First-principles data

According to GGA-PBEsol, Al$_{2}$CoPt (P2$_{1}$, No. 4) (under uniaxial strain of +1.5% in the [100] direction) has a lattice constant a of 4.785 Å, a lattice constant b of 4.728 Å, a lattice constant c of 4.703 Å, a density of 9.612 g/cm³, a mean distance to the nearest neighbour of 2.434 Å and a shortest distance from Co to its first shell of neighbours of 2.412 Å.
According to GGA-PBEsol, Al$_{5}$Co$_{2}$Ni$_{2}$Pt (P4mm, No. 99) has a lattice constant a of 2.831 Å, a lattice constant c of 15.04 Å, a density of 7.787 g/cm³ and a mean distance to the nearest neighbour of 2.481 Å.
According to GGA-PBEsol, NpNi2Si2 (I4/mmm) (+2.25% biaxial strain in the (110) plane) has a lattice constant a of 3.871 Å, a mean distance to the nearest neighbour of 2.428 Å, a longest distance from Si to its first shell of neighbours of 2.429 Å and a strain normal to the (110) plane of -2.138 %. In the lab, unstrained NpNi2Si2 (ThCr2Si2 type, I4/mmm) shows a = 3.935, c = 9.466 Å.
According to r²SCAN, Ge$_{2}$MoSi$_{4}$Ta$_{2}$ (C2, No. 5) (under 3 GPa pressure) has a lattice constant a of 4.744 Å, a lattice constant b of 8.310 Å, a lattice constant c of 6.573 Å, a density of 9.171 g/cm³, a mean distance to the nearest neighbour of 2.554 Å and a shortest distance from Mo to its first shell of neighbours of 2.554 Å.
According to r²SCAN, Ca$_{5}$MgSTe$_{5}$ (Cm, No. 8) has a lattice constant a of 7.662 Å, a lattice constant b of 13.15 Å, a lattice constant c of 7.646 Å, a density of 4.112 g/cm³, a mean distance to the nearest neighbour of 2.952 Å and a β of the conventional cell of 110.3 °.
At the r²SCAN+D3(BJ) level, C$_{20}$H$_{10}$N$_{2}$ (P$\bar{1}$, No. 2) (under 6 GPa pressure) shows a lattice constant a of 3.429 Å, a lattice constant b of 11.76 Å, a lattice constant c of 12.85 Å, a density of 1.795 g/cm³, a mean distance to the nearest neighbour of 1.166 Å and a shortest distance from C to its first shell of neighbours of 1.073 Å. Experimentally, C20H10N2 (P-1) has a = 3.79, b = 12.861, c = 13.503 Å (100 K, X-ray diffraction, on the paper's own axes).
According to HSE06, GeO$_{3}$Zr (R3m, No. 160) (remark: doubtful: two programs disagree under PBEsol) has a lattice constant a of 5.808 Å, a lattice constant c of 7.347 Å and a mean distance from the Zr site to its 6 nearest neighbours of 2.121 Å.
According to HSE06+D3, Ga2SeS (Cm) (-2% uniaxial strain along [100]) has a lattice constant a of 9.741 Å, a lattice constant b of 3.698 Å, a lattice constant c of 5.753 Å, a density of 4.158 g/cm³, a mean distance to the nearest neighbour of 2.378 Å and a shortest distance from S to its first shell of neighbours of 2.349 Å.
At the r²SCAN level, CoGe$_{2}$Ir (P2$_{1}$, No. 4) shows a lattice constant a of 4.783 Å, a lattice constant b of 4.792 Å, a lattice constant c of 4.818 Å, a density of 11.93 g/cm³, a mean distance to the nearest neighbour of 2.344 Å and a β of the conventional cell of 90.58 °.
According to HSE06, LaAlS3 (R-3c) (-3% uniaxial strain along [1-100]) has a lattice constant a of 6.626 Å, a lattice constant c of 15.62 Å, a density of 4.293 g/cm³, a mean distance to the nearest neighbour of 2.458 Å, a shortest distance from S to its first shell of neighbours of 2.364 Å and a longest distance from S to its first shell of neighbours of 2.457 Å.
According to GGA-PBEsol, Cu$_{2}$S$_{5}$Sr$_{2}$U (C2/m, No. 12) has a lattice constant a of 12.90 Å, a lattice constant b of 3.903 Å, a lattice constant c of 9.170 Å, a density of 5.630 g/cm³, a mean distance to the nearest neighbour of 2.456 Å and a β of the conventional cell of 116.5 °.
At the r²SCAN level, AlCFeSc$_{2}$ (P4/mmm, No. 123) shows a lattice constant a of 4.545 Å, a lattice constant c of 3.639 Å, a density of 4.081 g/cm³, a mean distance to the nearest neighbour of 2.219 Å, a shortest distance from Fe to its first shell of neighbours of 1.820 Å and a longest distance from Fe to its first shell of neighbours of 1.820 Å.
According to GGA-PBEsol, Tl4MnPbF12 (R-3m) (at 6 GPa) has a lattice constant a of 5.735 Å, a lattice constant c of 27.86 Å, a density of 8.208 g/cm³, a mean distance to the nearest neighbour of 2.135 Å and a mean distance from the Pb site to its 6 nearest neighbours of 2.067 Å.
At the r²SCAN+rVV10 level, alpha-MoO$_{3}$ (Pnma, No. 62) (under biaxial strain of +0.8% in the (010) plane) shows a lattice constant a of 13.79 Å, a lattice constant b of 3.678 Å, a lattice constant c of 3.934 Å, a density of 4.792 g/cm³, a mean distance to the nearest neighbour of 1.759 Å and a shortest distance from O to its first shell of neighbours of 1.675 Å. Experiment gives MoO3 (orthorhombic alpha, Pnma) a = 3.97, b = 13.86, c = 3.71 Å (Pbnm setting, X-ray diffraction, on the paper's own axes). Experiment gives unstrained MoO3 (Pnma) a density of 4.7 g/cm³ (298 K).
According to r²SCAN, Ge$_{4}$Si$_{3}$ (C2/m, No. 12) has a lattice constant a of 13.04 Å, a lattice constant b of 3.935 Å, a lattice constant c of 11.79 Å, a density of 4.134 g/cm³, a mean distance to the nearest neighbour of 2.391 Å and a β of the conventional cell of 95.77 °.
According to r²SCAN+D3(BJ), Hf3S5Te (P3m1) has a lattice constant a of 3.667 Å, a lattice constant c of 18.14 Å, a density of 6.472 g/cm³, a mean distance to the nearest neighbour of 2.572 Å, a shortest distance from S to its first shell of neighbours of 2.505 Å and a longest distance from S to its first shell of neighbours of 2.549 Å.
According to r²SCAN, low-temperature orthorhombic CuLa$_{2}$O$_{4}$ has a lattice constant a of 5.311 Å, a lattice constant b of 13.12 Å, a lattice constant c of 5.472 Å, a density of 7.059 g/cm³, a mean distance to the nearest neighbour of 2.149 Å and a shortest distance from O to its first shell of neighbours of 1.911 Å. In the lab, CuLa2O4 (Cmce) shows a = 5.356 Å (X-ray powder diffraction, on the paper's own axes) and a density of 7.03 g/cm³ (single crystal, annealed in N2).
At the r²SCAN level, Bi2YInO6 (Pc) shows a lattice constant a of 5.702 Å, a lattice constant b of 6.088 Å, a lattice constant c of 10.17 Å, a density of 8.062 g/cm³, a mean distance to the nearest neighbour of 2.190 Å and a β of the conventional cell of 123.1 °.
At the r²SCAN level, C11b AlCr$_{2}$ (I4/mmm, No. 139) (under 6 GPa pressure) shows a lattice constant a of 2.905 Å, a lattice constant c of 8.537 Å, a density of 6.039 g/cm³, a mean distance to the nearest neighbour of 2.422 Å, a shortest distance from Cr to its first shell of neighbours of 2.340 Å and a longest distance from Cr to its first shell of neighbours of 2.340 Å. In experiments on AlCr2 (C11, I4/mmm) at ambient pressure, a = 3, c = 8.63 Å. In experiments on AlCr2 (I4/mmm) at ambient pressure, the density is 5.633 g/cm³ (X-ray).
At the HSE06 level, ordered Mg$_{0.25}$Hg$_{0.75}$Se (C2/m, No. 12) shows a lattice constant a of 13.90 Å, a lattice constant b of 4.073 Å, a lattice constant c of 7.086 Å, a density of 7.913 g/cm³, a mean distance to the nearest neighbour of 2.606 Å and a β of the conventional cell of 99.74 °.
At the GGA-PBEsol level, MgCo2O4 (Fd-3m) shows a lattice constant a of 8.068 Å, a density of 5.215 g/cm³ and a mean distance to the nearest neighbour of 1.912 Å. Measurements on MgCo2O4 (Fd-3m) find a = 8.107 Å (powder, experimental value quoted from an earlier compilation).
According to r²SCAN, AgAu$_{7}$CuSn$_{3}$ (Imm2, No. 44) (under uniaxial strain of +2.4% in the [010] direction) has a lattice constant a of 4.175 Å, a lattice constant b of 4.337 Å, a lattice constant c of 24.59 Å, a density of 14.22 g/cm³, a mean distance to the nearest neighbour of 2.899 Å and a shortest distance from Cu to its first shell of neighbours of 2.797 Å.
At the r²SCAN level, BaAuP (P-6m2) shows a lattice constant a of 4.416 Å, a lattice constant c of 13.72 Å, a density of 7.857 g/cm³, a mean distance to the nearest neighbour of 2.839 Å, a shortest distance from P to its first shell of neighbours of 2.549 Å and a longest distance from P to its first shell of neighbours of 2.549 Å.
At the r²SCAN level, GaNbPt$_{6}$ (P4/mmm, No. 123) shows a lattice constant a of 3.953 Å, a lattice constant c of 7.867 Å, a density of 18.01 g/cm³ and a mean distance to the nearest neighbour of 2.776 Å.
According to r²SCAN, Al$_{2}$As$_{5}$B$_{4}$P (Cm, No. 8) has a lattice constant a of 13.06 Å, a lattice constant b of 3.533 Å, a lattice constant c of 8.728 Å, a density of 4.310 g/cm³, a mean distance to the nearest neighbour of 2.119 Å and a β of the conventional cell of 105.9 °.
According to r²SCAN, tetragonal CdCu$_{2}$GeSe$_{4}$ (under uniaxial strain of +1.2% in the [110] direction) has a lattice constant a of 5.812 Å, a lattice constant c of 10.99 Å, a density of 5.615 g/cm³, a mean distance to the nearest neighbour of 2.442 Å, a shortest distance from Cu to its first shell of neighbours of 2.412 Å and a longest distance from Cu to its first shell of neighbours of 2.418 Å. As measured, unstrained CdCu2GeSe4 (stannite, I-42m) has a = 5.749, c = 11.056 Å (300 K). As measured, unstrained CdCu2GeSe4 (α, stannite type, I-42m) has a density of 5.45 g/cm³.
According to r²SCAN, Co$_{4}$Ni (Immm, No. 71) (under biaxial strain of -0.8% in the (100) plane) has a lattice constant a of 2.477 Å, a lattice constant b of 3.482 Å, a lattice constant c of 12.28 Å, a density of 9.233 g/cm³, a mean distance to the nearest neighbour of 2.446 Å and a shortest distance from Co to its first shell of neighbours of 2.444 Å.
At the GGA-PBEsol level, CaF$_{2}$ (P4$_{2}$/mnm, No. 136) shows a lattice constant a of 5.158 Å, a lattice constant c of 3.547 Å, a density of 2.747 g/cm³ and a mean distance to the nearest neighbour of 2.244 Å. Experiment gives CaF2 (fluorite, Fm-3m) a density of 3.2 g/cm³ (colorless).
At the r²SCAN level, Ag$_{2}$CdSiTe$_{4}$ (I$\bar{4}$2m, No. 121) shows a lattice constant a of 6.308 Å, a lattice constant c of 12.68 Å, a density of 5.705 g/cm³ and a mean distance to the nearest neighbour of 2.642 Å.
At the HSE06+D3 level, CH$_{3}$N$_{3}$O$_{2}$Se (P$\bar{1}$, No. 2) (under biaxial strain of +0.8% in the (010) plane) shows a lattice constant a of 5.856 Å, a lattice constant b of 6.037 Å, a lattice constant c of 7.905 Å, a density of 2.290 g/cm³, a mean distance to the nearest neighbour of 1.267 Å and a shortest distance from C to its first shell of neighbours of 1.087 Å.
At the r²SCAN level, Cs$_{2}$F$_{6}$Mo (P$\bar{3}$m1, No. 164) shows a lattice constant a of 6.270 Å, a lattice constant c of 4.996 Å, a density of 4.645 g/cm³ and a mean distance to the nearest neighbour of 2.226 Å.
According to r²SCAN, Mo$_{2}$Si$_{2}$V (P4/mbm, No. 127) (under biaxial strain of -1.2% in the (001) plane) has a lattice constant a of 6.379 Å, a lattice constant c of 3.373 Å, a density of 7.235 g/cm³, a mean distance to the nearest neighbour of 2.451 Å, a shortest distance from V to its first shell of neighbours of 2.487 Å and a longest distance from V to its first shell of neighbours of 2.487 Å.